## stishovite (SiO2)
BLYP results
arithmetic mean of the Voigt and Reuss shear moduli: 186.7 GPa
Young's modulus E in the Hill approximation: 447.4 GPa
elastic constant C11: 349.7 GPa
elastic constant C12: 153.7 GPa
elastic constant C13: 164.0 GPa
measured: shear modulus 220 GPa (stishovite (rutile structure), 298 K, isotropic average), Young's modulus 531 GPa (ultrasonic sound velocities), C11 455 GPa (single crystal, Brillouin scattering), C12 211 GPa (stishovite (rutile structure), 298 K), C13 203 GPa (stishovite (rutile structure), 298 K)

## HfTi3Si4 (Pm), +2% biaxial strain in the (001) plane, other dimensions held
optB86b-vdW results
calculated VBM–CBM gap: 0.00 eV

## Na2HCl (R-3m), +1% biaxial strain in the (10-10) plane
DFT-PBE results
energy relative to the unstrained structure: 0.408 meV atom⁻¹
average in-plane stress (σxx + σyy)/2 (tensile > 0): 0.391 GPa

## zinc-blende BSb
DFT-PBEsol results
relative permittivity εr (electronic contribution, averaged over directions): 11.32

## ZrTiSi2 (Pmc21), -2% uniaxial strain along [100]
CHGNet 0.3.0 (machine-learned potential) results
volume per atom: 16.5 A^3/atom

## InGaN2 (Cm)
DFT-PBE results
length of lattice vector a: 12.49 Å
b lattice parameter: 3.390 Å
lattice parameter c: 5.911 Å
D_calc: 6.380 g cm⁻³
average nearest-neighbour interatomic distance: 2.024 Å
conventional unit-cell parameter β: 117.8 °

## SiGe (Pm)
HSEsol results
calculated lowest direct band-gap energy E_dir: 1.060 eV

## Pd2GeSi (Pm)
DFT-PBE results
volume per atom: 15.3 A^3/atom